compound, space group, case, method, cell volume per atom [Å³/atom], experimental value
VB3, "R-3m, no. 166", -, PBEsol, 7.7, -
1T-titanium diselenide, -, -, LDA, 20.3, volume = 21.80 Å³/atom (diffraction)
Y2Hf3ScRh6, "I4mm, no. 107", -, r²SCAN, 18.1, -
C8H14O4, "P1, no. 1", -1% biaxial strain in the (010) plane, rVV10, 8.0, "unstrained C8H14O4 (P1): volume = 8.53 Å³/atom (296 K, diffraction)"
Be8ZrTa3, "Fmmm, no. 69", -, r²SCAN, 11.9, -
La3Y2LuO9, "P3m1, no. 156", -, PBEsol, 14.5, -
ordered Cs0.5Rb0.5H, "P4/mmm, no. 123", -, PBEsol+D3(BJ), 22.7, -
C10H12N2O8S2, "P-1, no. 2", -, HSE06+D3(BJ), 10.4, volume = 10.53 Å³/atom (diffraction)
Na3InCl6, "R3, no. 146", at 2 GPa, r2SCAN+SOC, 23.3, -
ordered Zr0.5Ti0.5TaN2, "Pmm2, no. 25", +1% biaxial strain in the (001) plane, PBEsol, 10.7, -
Li2Se2SbPS2, "Pm, no. 6", -, PET-MAD-S 1.6 (machine-learned potential), 21.7, -
HfAl3C3Si, "R3m, no. 160", -, HSE06, 12.2, -
Ag2CuAsS4, "Aem2, no. 39", -, PBEsol, 20.5, -
CsLiCdSe2, "P2/m, no. 10", -, HSE06, 29.3, -
ZrSeS4, "P2/m, no. 10", -, rev-vdW-DF2, 22.0, -
CrNi6Sn, "P4/mmm, no. 123", +1% uniaxial strain along [001], r²SCAN, 11.8, -